When wurtzite CdSe in P63mc is calculated with PBE, the G_VRH is 14.95 GPa, the Young's modulus (Voigt–Reuss–Hill average) is 40.39 GPa, the single-crystal elastic constant C11 is 66.38 GPa, the single-crystal elastic constant C12 is 37.68 GPa and the single-crystal elastic constant C13 is 30.98 GPa. Experimentally, it has a shear modulus of 15.3 GPa, a Young's modulus of 41 GPa (polycrystal, 298 K), a C11 of 74 GPa (hexagonal, class 6mm), a C12 of 45.16 GPa (hexagonal, single crystal, 298 K) and a C13 of 38.9 GPa.
When 4H-CGe (initially P63mc, polymorph 2) is calculated with PET-MAD-S 1.6+D3(BJ) (machine-learned potential), the G_VRH is 150.3 GPa, the Young's modulus (Voigt–Reuss–Hill average) is 354.4 GPa, the structural energy difference relative to the P3m1 form is 2.54 meV atom⁻¹, the ν (Hill average) is 0.179, the Vickers hardness (empirical model) is 22.69 GPa and the polycrystalline P-wave velocity is 8.036 km/s.
We ran MACE-MPA-0 (machine-learned potential) on Nb3Ni4Si4W in Pm and found that its G_VRH is 99.97 GPa, its Young's modulus (Voigt–Reuss–Hill average) is 259.8 GPa, its ν (Hill average) is 0.299, its polycrystalline P-wave velocity is 6.448 km/s, its polycrystalline transverse sound velocity is 3.450 km/s and its θ_D from the mean sound velocity is 483.7 K.
When CoFe2Ni in P4/mmm is calculated with EAM (force field), the G_VRH is 46.57 GPa, the Young's modulus (Voigt–Reuss–Hill average) is 125.8 GPa, the single-crystal elastic constant C11 is 252.9 GPa, the single-crystal elastic constant C12 is 39.76 GPa, the single-crystal elastic constant C13 is 128.4 GPa and the single-crystal elastic constant C33 is 167.8 GPa.
We ran PET-OMAD-S (machine-learned potential) on CN2Ti3 in P-3m1 and found that its G_VRH is 175.4 GPa, its Young's modulus (Voigt–Reuss–Hill average) is 430.8 GPa, its single-crystal elastic constant C11 is 489.6 GPa, its single-crystal elastic constant C12 is 141.0 GPa, its single-crystal elastic constant C13 is 164.7 GPa and its single-crystal elastic constant C33 is 457.0 GPa.
We ran SevenNet-0 (machine-learned potential) on TiNbC in P3m1 and found that its G_VRH is 67.02 GPa, its Young's modulus (Voigt–Reuss–Hill average) is 177.6 GPa, its single-crystal elastic constant C11 is 314.1 GPa, its single-crystal elastic constant C12 is 114.6 GPa, its single-crystal elastic constant C13 is 102.8 GPa and its single-crystal elastic constant C33 is 263.1 GPa.
We ran PET-OMat-S (machine-learned potential) on Ge2SeTe3Zn2 in P4/mmm and found that its G_VRH is 27.59 GPa, its Young's modulus (Voigt–Reuss–Hill average) is 68.88 GPa, its single-crystal elastic constant C11 is 75.59 GPa, its single-crystal elastic constant C12 is 37.51 GPa, its single-crystal elastic constant C13 is 20.29 GPa and its single-crystal elastic constant C33 is 103.5 GPa.
When PtW in P4/nmm is calculated with PET-OMat-S (machine-learned potential), the G_VRH is 85.36 GPa, the Young's modulus (Voigt–Reuss–Hill average) is 230.1 GPa, the ν (Hill average) is 0.348, the polycrystalline P-wave velocity is 4.285 km/s, the polycrystalline transverse sound velocity is 2.070 km/s and the θ_D from the mean sound velocity is 276.1 K.
When osbornite (NTi) is calculated with GFN1-xTB (tight binding), the G_VRH is 101.3 GPa, the Young's modulus (Voigt–Reuss–Hill average) is 265.7 GPa, the single-crystal elastic constant C11 is 369.2 GPa, the single-crystal elastic constant C12 is 167.2 GPa, the single-crystal elastic constant C44 is 101.5 GPa and the ν (Hill average) is 0.311. Measurements on it find a shear modulus of 176.2 GPa, a Young's modulus of 440 GPa, a C11 of 625 GPa (cubic), a C12 of 165 GPa (cubic), a C44 of 163 GPa (cubic) and a Poisson's ratio of 0.25.
When AgCu4NiSn2 in Amm2 is calculated with MACE-MPA-0 (machine-learned potential), the G_VRH is 31.56 GPa and the Young's modulus (Voigt–Reuss–Hill average) is 85.97 GPa.
When Al2NP in P3m1 is calculated with RPBE, the G_VRH is 56.36 GPa, the Young's modulus (Voigt–Reuss–Hill average) is 143.1 GPa, the single-crystal elastic constant C11 is 172.1 GPa, the single-crystal elastic constant C12 is 69.28 GPa, the single-crystal elastic constant C13 is 54.05 GPa and the single-crystal elastic constant C33 is 235.0 GPa.
We ran MACE-MPA-0 (machine-learned potential) on AlCa3N3 in P4/mmm and found that its G_VRH is 40.69 GPa, its Young's modulus (Voigt–Reuss–Hill average) is 103.1 GPa, its single-crystal elastic constant C11 is 154.9 GPa, its single-crystal elastic constant C12 is 36.67 GPa, its single-crystal elastic constant C13 is 44.62 GPa and its single-crystal elastic constant C33 is 108.2 GPa.
We ran PBE on Cd3MgS3Se in P3m1 and found that its G_VRH is 16.71 GPa, its Young's modulus (Voigt–Reuss–Hill average) is 45.25 GPa, its single-crystal elastic constant C11 is 75.61 GPa, its single-crystal elastic constant C12 is 42.92 GPa and its single-crystal elastic constant C13 is 36.49 GPa.
When MnV3Zr2 in R-3m is calculated with MACE-MPA-0 (machine-learned potential), the G_VRH is 40.72 GPa, the Young's modulus (Voigt–Reuss–Hill average) is 111.1 GPa, the single-crystal elastic constant C11 is 194.7 GPa, the single-crystal elastic constant C12 is 98.90 GPa, the single-crystal elastic constant C13 is 113.6 GPa and the single-crystal elastic constant C33 is 190.4 GPa.
We ran MACE-MPA-0 (machine-learned potential) on PbSe5Zn4 in Imm2 and found that its G_VRH is 10.01 GPa, its Young's modulus (Voigt–Reuss–Hill average) is 28.01 GPa, its ν (Hill average) is 0.400, its polycrystalline P-wave velocity is 3.319 km/s, its polycrystalline transverse sound velocity is 1.357 km/s and its θ_D from the mean sound velocity is 153.6 K.
We ran PBE on defect chalcopyrite Ga2Se4Zn and found that its G_VRH is 23.62 GPa, its Young's modulus (Voigt–Reuss–Hill average) is 58.39 GPa, its single-crystal elastic constant C11 is 55.54 GPa, its single-crystal elastic constant C12 is 25.10 GPa and its single-crystal elastic constant C13 is 27.76 GPa.
When Ti2SiGe in Pmmm is calculated with PET-MAD-S 1.6 (machine-learned potential), the G_VRH is 32.91 GPa and the Young's modulus (Voigt–Reuss–Hill average) is 90.76 GPa.
When Ni2PdPt in I-4m2 is calculated with PET-OMat-S (machine-learned potential), the G_VRH is 65.82 GPa, the Young's modulus (Voigt–Reuss–Hill average) is 177.4 GPa, the single-crystal elastic constant C11 is 239.7 GPa, the single-crystal elastic constant C12 is 178.6 GPa, the single-crystal elastic constant C13 is 160.8 GPa and the single-crystal elastic constant C33 is 270.7 GPa.
We ran PET-OMAD-S (machine-learned potential) on MoS9W2 in Cmmm and found that its G_VRH is 34.82 GPa and its Young's modulus (Voigt–Reuss–Hill average) is 90.24 GPa.
We ran PET-MAD-S 1.6 (machine-learned potential) on Ge3C in C2/m and found that its G_VRH is 22.97 GPa and its Young's modulus (Voigt–Reuss–Hill average) is 61.91 GPa.
When Ga6O in R-3m is calculated with MACE-MPA-0 (machine-learned potential), the G_VRH is 21.11 GPa, the Young's modulus (Voigt–Reuss–Hill average) is 54.07 GPa, the single-crystal elastic constant C11 is 82.53 GPa, the single-crystal elastic constant C12 is 32.65 GPa, the single-crystal elastic constant C13 is 22.09 GPa and the single-crystal elastic constant C33 is 58.93 GPa.
We ran PET-MAD-S 1.6+D3(BJ) (machine-learned potential) on C5GeSi4 in I-4m2 (using the PbSi4C5 cell parameters) and found that its G_VRH is 157.1 GPa, its Young's modulus (Voigt–Reuss–Hill average) is 347.6 GPa, its single-crystal elastic constant C11 is 384.7 GPa, its single-crystal elastic constant C12 is -9.94 GPa, its single-crystal elastic constant C13 is 65.07 GPa and its single-crystal elastic constant C33 is 314.2 GPa.
When F4MgMn in P4/mmm is calculated with CHGNet 0.3.0 (machine-learned potential) (remark: doubtful: the cell is unstable against strain in DFT), the G_VRH is 29.60 GPa, the Young's modulus (Voigt–Reuss–Hill average) is 79.95 GPa, the ν (Hill average) is 0.350, the polycrystalline P-wave velocity is 5.790 km/s, the polycrystalline transverse sound velocity is 2.778 km/s and the θ_D from the mean sound velocity is 415.7 K.
When AlGaSb2 in P-4m2 is calculated with PET-OMAD-S+D3(BJ) (machine-learned potential), the G_VRH is 27.89 GPa, the Young's modulus (Voigt–Reuss–Hill average) is 71.52 GPa, the single-crystal elastic constant C11 is 98.17 GPa, the single-crystal elastic constant C12 is 23.30 GPa, the single-crystal elastic constant C13 is 42.70 GPa and the single-crystal elastic constant C33 is 78.76 GPa.